Calculated properties

MACE-MPA-0 (machine-learned potential) gives MnO3Zr (space group R3c) (remark: not the ground state) an arithmetic mean of the Voigt and Reuss shear moduli of 57.62 GPa, an E_VRH of 154.5 GPa, an elastic tensor component C11 of 259.6 GPa, an elastic tensor component C12 of 141.4 GPa, an elastic tensor component C13 of 113.4 GPa and an elastic tensor component C33 of 215.0 GPa. Experimentally, unstrained LaAl2 (Fd-3m) has a C11 of 144 GPa. PET-OMAD-S (machine-learned potential) predicts that lanthanum dialuminide (space group Fd-3m) (on the lattice of CaAl2) has an arithmetic mean of the Voigt and Reuss shear moduli of 31.36 GPa, an E_VRH of 81.95 GPa, an elastic tensor component C11 of 136.9 GPa, an elastic tensor component C12 of 37.49 GPa, an elastic tensor component C44 of 22.84 GPa and a ν_VRH of 0.307. GGA-PBE gives AlGa2O6Sc (space group R3) an arithmetic mean of the Voigt and Reuss shear moduli of 87.51 GPa, an E_VRH of 227.8 GPa, an elastic tensor component C11 of 346.4 GPa, an elastic tensor component C12 of 158.9 GPa and an elastic tensor component C13 of 107.1 GPa. In the lab, CaF2 (Fm-3m) shows a shear modulus of 41.8 GPa (fluorite, isotropic polycrystal average), a Young's modulus of 110 GPa (295.5 K, Hill average of single-crystal constants), a C11 of 165 GPa (single crystal, 220 K), a C12 of 44.01 GPa (single crystal) and a C44 of 33.8 GPa (single crystal, 295.5 K). GGA-PBE gives fluorite calcium fluoride an arithmetic mean of the Voigt and Reuss shear moduli of 38.22 GPa, an E_VRH of 98.56 GPa, an elastic tensor component C11 of 154.4 GPa, an elastic tensor component C12 of 39.77 GPa and an elastic tensor component C44 of 28.97 GPa. SevenNet-0 (machine-learned potential) predicts that CaZn5O6 (space group R3) has an arithmetic mean of the Voigt and Reuss shear moduli of 32.72 GPa, an E_VRH of 89.50 GPa, an elastic tensor component C11 of 166.5 GPa, an elastic tensor component C12 of 105.4 GPa, an elastic tensor component C13 of 85.53 GPa and an elastic tensor component C33 of 139.4 GPa. SevenNet-0 (machine-learned potential) gives SmLa (space group P4/mmm) an arithmetic mean of the Voigt and Reuss shear moduli of 4.10 GPa, an E_VRH of 11.75 GPa, an elastic tensor component C11 of 34.95 GPa, an elastic tensor component C12 of 27.79 GPa, an elastic tensor component C13 of 26.76 GPa and an elastic tensor component C33 of 36.84 GPa. MACE-MPA-0 (machine-learned potential) predicts that NbW5 (space group Cmmm) has an arithmetic mean of the Voigt and Reuss shear moduli of 130.2 GPa and an E_VRH of 345.6 GPa. PET-OMat-S (machine-learned potential) gives Zr2VPd3Si3 (space group Amm2) an arithmetic mean of the Voigt and Reuss shear moduli of 70.04 GPa and an E_VRH of 183.1 GPa. As measured, InPS4 (I-4) has a C11 of 43.68 GPa (Brillouin scattering), a C12 of 8.9 GPa (Brillouin scattering), a C13 of 26.6 GPa (Brillouin scattering) and a C33 of 40.56 GPa (Brillouin scattering). PET-OMAD-S (machine-learned potential) gives InPS4 (space group I-4) an arithmetic mean of the Voigt and Reuss shear moduli of 11.17 GPa, an E_VRH of 28.08 GPa, an elastic tensor component C11 of 32.74 GPa, an elastic tensor component C12 of 4.64 GPa, an elastic tensor component C13 of 18.44 GPa and an elastic tensor component C33 of 30.02 GPa. MACE-MPA-0 (machine-learned potential) gives CoMnNi6 (space group P4/mmm) an arithmetic mean of the Voigt and Reuss shear moduli of 100.3 GPa, an E_VRH of 256.7 GPa, an elastic tensor component C11 of 285.4 GPa, an elastic tensor component C12 of 152.9 GPa, an elastic tensor component C13 of 147.3 GPa and an elastic tensor component C33 of 284.3 GPa. MACE-MPA-0 (machine-learned potential) gives CMn2ReSn (space group P4/mmm) an arithmetic mean of the Voigt and Reuss shear moduli of 63.56 GPa, an E_VRH of 164.4 GPa, an elastic tensor component C11 of 190.8 GPa, an elastic tensor component C12 of 85.52 GPa, an elastic tensor component C13 of 74.52 GPa and an elastic tensor component C33 of 391.8 GPa. SevenNet-0 (machine-learned potential) predicts that Ge5PbSi4 (space group Imm2) has an arithmetic mean of the Voigt and Reuss shear moduli of 13.48 GPa and an E_VRH of 37.50 GPa. PET-OMat-S+D3(BJ) (machine-learned potential) gives AsIn3P2 (space group Cm) an arithmetic mean of the Voigt and Reuss shear moduli of 28.81 GPa and an E_VRH of 74.61 GPa. MACE-MPA-0 (machine-learned potential) predicts that normal spinel copper(II) gallate has an arithmetic mean of the Voigt and Reuss shear moduli of 49.92 GPa, an E_VRH of 134.3 GPa, an elastic tensor component C11 of 186.0 GPa, an elastic tensor component C12 of 124.5 GPa, an elastic tensor component C44 of 69.12 GPa and a ν_VRH of 0.346. MEAM (force field) gives Fe4MnNi11 (space group Cm) an arithmetic mean of the Voigt and Reuss shear moduli of 80.09 GPa, an E_VRH of 208.9 GPa, a ν_VRH of 0.304, a longitudinal sound speed in the polycrystalline material of 5.801 km s⁻¹, a transverse sound velocity vt of the polycrystalline aggregate of 3.076 km s⁻¹ and a Debye temperature ΘD from the average sound velocity of 455.7 K. SevenNet-0 (machine-learned potential) gives Ga2N5Sc2Y (space group Immm) an arithmetic mean of the Voigt and Reuss shear moduli of 98.32 GPa and an E_VRH of 253.0 GPa. PET-OMat-S (machine-learned potential) gives Ta2WC3 (space group P-3m1) an arithmetic mean of the Voigt and Reuss shear moduli of 169.1 GPa, an E_VRH of 435.1 GPa, an elastic tensor component C11 of 554.0 GPa, an elastic tensor component C12 of 210.9 GPa, an elastic tensor component C13 of 259.2 GPa and an elastic tensor component C33 of 490.1 GPa. In the lab, WN (phase not stated) shows a Young's modulus of 390 GPa (single crystal). SevenNet-l3i5 (machine-learned potential) gives tungsten mononitride (space group P63mc) an arithmetic mean of the Voigt and Reuss shear moduli of 73.54 GPa, an E_VRH of 203.6 GPa, an elastic tensor component C11 of 379.3 GPa, an elastic tensor component C12 of 204.8 GPa, an elastic tensor component C13 of 209.5 GPa and an elastic tensor component C33 of 733.9 GPa. SevenNet-l3i5 (machine-learned potential) gives Al5CuNi (space group Cm) an arithmetic mean of the Voigt and Reuss shear moduli of 35.19 GPa, an E_VRH of 94.83 GPa, a ν_VRH of 0.347, a longitudinal sound speed in the polycrystalline material of 5.981 km s⁻¹, a transverse sound velocity vt of the polycrystalline aggregate of 2.892 km s⁻¹ and a Debye temperature ΘD from the average sound velocity of 396.9 K. EAM (force field) predicts that Mo3Pd (space group Pm-3m) (on the lattice of Mo3Ni) has an arithmetic mean of the Voigt and Reuss shear moduli of 34.23 GPa, an E_VRH of 95.43 GPa, an elastic tensor component C11 of 164.3 GPa, an elastic tensor component C12 of 142.9 GPa, an elastic tensor component C44 of 70.69 GPa and a ν_VRH of 0.394. MACE-MPA-0 (machine-learned potential) gives Co4Ge3Zn (space group R3) an arithmetic mean of the Voigt and Reuss shear moduli of 80.22 GPa, an E_VRH of 207.1 GPa, an elastic tensor component C11 of 289.0 GPa, an elastic tensor component C12 of 119.2 GPa, an elastic tensor component C13 of 103.6 GPa and an elastic tensor component C33 of 258.8 GPa. GGA-PBE gives NaZnP (space group P4/nmm) an arithmetic mean of the Voigt and Reuss shear moduli of 26.57 GPa, an E_VRH of 66.62 GPa, an elastic tensor component C11 of 104.8 GPa, an elastic tensor component C12 of 9.53 GPa and an elastic tensor component C13 of 24.03 GPa. MACE-MPA-0 (machine-learned potential) gives CaGe4HfRu4 (space group C2/m) an arithmetic mean of the Voigt and Reuss shear moduli of 38.89 GPa, an E_VRH of 105.6 GPa, a ν_VRH of 0.357, a longitudinal sound speed in the polycrystalline material of 4.512 km s⁻¹, a transverse sound velocity vt of the polycrystalline aggregate of 2.127 km s⁻¹ and a Debye temperature ΘD from the average sound velocity of 273.8 K. rigid-ion Morse (force field) gives GeO8Si2Sn (space group Pmmm) an arithmetic mean of the Voigt and Reuss shear moduli of 125.9 GPa, an E_VRH of 327.6 GPa, a ν_VRH of 0.301, a longitudinal sound speed in the polycrystalline material of 8.999 km s⁻¹, a transverse sound velocity vt of the polycrystalline aggregate of 4.803 km s⁻¹ and a Debye temperature ΘD from the average sound velocity of 753.8 K. PET-MAD-S 1.6 (machine-learned potential) predicts that VSiC2 (space group P3m1) has an arithmetic mean of the Voigt and Reuss shear moduli of 115.6 GPa, an E_VRH of 293.9 GPa, an elastic tensor component C11 of 386.3 GPa, an elastic tensor component C12 of 118.7 GPa, an elastic tensor component C13 of 126.8 GPa and an elastic tensor component C33 of 408.7 GPa. MACE-MPA-0 (machine-learned potential) gives Pd5Sr (space group P6/mmm) an arithmetic mean of the Voigt and Reuss shear moduli of 43.49 GPa, an E_VRH of 113.2 GPa, an elastic tensor component C11 of 142.0 GPa, an elastic tensor component C12 of 63.26 GPa, an elastic tensor component C13 of 68.16 GPa and an elastic tensor component C33 of 181.1 GPa. PET-OMAD-S (machine-learned potential) gives AuPd3 (space group Pm-3m) (on the lattice of AuAg3) an arithmetic mean of the Voigt and Reuss shear moduli of 25.32 GPa, an E_VRH of 70.78 GPa, an elastic tensor component C11 of 133.9 GPa, an elastic tensor component C12 of 105.9 GPa and an elastic tensor component C44 of 37.61 GPa. BLYP predicts that tungsten trioxide (space group Pm-3m) has an arithmetic mean of the Voigt and Reuss shear moduli of 119.4 GPa, an E_VRH of 304.4 GPa, a total-energy difference E − E_P6/mmm of -8.75 meV/atom, a ν_VRH of 0.274 and a longitudinal sound speed in the polycrystalline material of 7.561 km s⁻¹. When BN (P63mc) is measured, the Knoop hardness is 33.3 GPa (Knoop microhardness). When BN (cubic, F-43m) is measured, the shear modulus is 409 GPa and the Poisson's ratio is 0.15. When BN (phase not stated) is measured, the Young's modulus is 83 GPa (ceramic, hot pressed, about 5% porosity). rVV10 gives wurtzite boron nitride an arithmetic mean of the Voigt and Reuss shear moduli of 376.8 GPa, an E_VRH of 839.1 GPa, a total-energy difference E − E_P-6m2 of 113.2 meV/atom, a ν_VRH of 0.114 and a HV (empirical estimate) of 56.90 GPa. MACE-MPA-0 (machine-learned potential) predicts that Cu4Fe3In (space group Pmmm) has an arithmetic mean of the Voigt and Reuss shear moduli of 39.91 GPa and an E_VRH of 108.3 GPa. GGA-PBEsol predicts that CsF6KPd (space group F-43m) has an arithmetic mean of the Voigt and Reuss shear moduli of 7.47 GPa, an E_VRH of 19.47 GPa, an elastic tensor component C11 of 26.30 GPa, an elastic tensor component C12 of 11.48 GPa and an elastic tensor component C44 of 7.52 GPa. GGA-PBEsol gives Ca3HgO4 (space group P4/mmm) an arithmetic mean of the Voigt and Reuss shear moduli of 60.99 GPa, an E_VRH of 156.1 GPa, an elastic tensor component C11 of 201.5 GPa, an elastic tensor component C12 of 75.01 GPa and an elastic tensor component C13 of 76.23 GPa.